DFT results

compound	space group	case	theory	remark	highest optical phonon frequency at Γ [cm-1]	measured
ScTiZr$_{6}$Cu$_{4}$	I4mm	-2.4% equibiaxial strain in (001)	SevenNet-l3i5 (machine-learned potential)	without LO-TO splitting	218	-
BaPb$_{2}$F$_{6}$	Immm	under an applied pressure of 2.5 GPa	r²SCAN	without LO-TO splitting	328	-
MoPd3	R-3m	+4.5% shear strain between [1-100] and [11-20]	GGA-PBEsol	without LO-TO splitting	240	-
YC$_{8}$	P6/mmm	-	MACE-MPA-0 (machine-learned potential)	without LO-TO splitting	1152	-
PdNiF6	R-3	+0.75% shear strain between [0001] and [11-20]	MACE-MPA-0 (machine-learned potential)	without LO-TO splitting	542	-
half-Heusler TiPtGe	F$\bar{4}$3m	uniaxial ε_[110] = +1.5%, ε$_{⊥}$ = 0	GGA-PBEsol	without LO-TO splitting	242	-
germanium disulfide	P6$_{3}$mc	in the unit cell of TiS$_{2}$	HSE06+D3(BJ)	without LO-TO splitting	441	-
BaBi2Al2O7	R32	-1.5% biaxial strain in the (0001) plane	GGA-PBEsol	without LO-TO splitting	911	-
InAl$_{4}$Sb$_{5}$	I$\bar{4}$	-	GGA-PBEsol	without LO-TO splitting	309	-
zinc molybdate	P2$_{1}$/c	-	HSE	without LO-TO splitting	1038	ZnMoO4 (P2/c): highest zone-centre phonon 878 cm⁻¹ (powder, FT-Raman)
Sc$_{2}$BiAs	R$\bar{3}$m	-	GGA-PBEsol	without LO-TO splitting	237	-
Pb$_{3}$Bi$_{2}$S$_{6}$	R$\bar{3}$m	-	rVV10	without LO-TO splitting	237	-
SC16 gallium arsenide	-	-	bond-order (force field)	without LO-TO splitting	314	GaAs (F-43m): highest zone-centre phonon 269 cm⁻¹ (far-infrared ellipsometry)
RbCdClBr$_{2}$	P2$_{1}$/m	-	PET-OMAD-S (machine-learned potential)	without LO-TO splitting	251	-
ZnInGaS$_{4}$	I$\bar{4}$	in the unit cell of ZnInGaSe$_{4}$	PET-OMAD-S (machine-learned potential)	without LO-TO splitting	309	-
AuRh	P$\bar{6}$m2	-	HISS	without LO-TO splitting	174	-
Ge$_{2}$As$_{2}$S$_{5}$	P$\bar{3}$m1	-	DFT-LDA	without LO-TO splitting	317	-
MgPt$_{2}$Zn	P4/mmm	-	GGA-PBEsol	without LO-TO splitting	303	-
triclinic MgSc2SeSTe2	P1, no. 1	-	MACE-MPA-0 (machine-learned potential)	without LO-TO splitting	313	-
CdTlPSe	R3m	-	GAM	without LO-TO splitting	250	-
ZrRh2Cu	P4/mmm	-	rev-vdW-DF2	without LO-TO splitting	227	-
Pb$_{4}$MgS$_{3}$Se$_{2}$	I4mm	-	GGA-PBEsol	without LO-TO splitting	265	-
ZnIn$_{2}$S$_{2}$Se$_{2}$	P1	under an applied pressure of 6 GPa	HSE	without LO-TO splitting	346	-
MoV2C2	R-3m	on the lattice of ZrV2C2	r²SCAN	without LO-TO splitting	576	-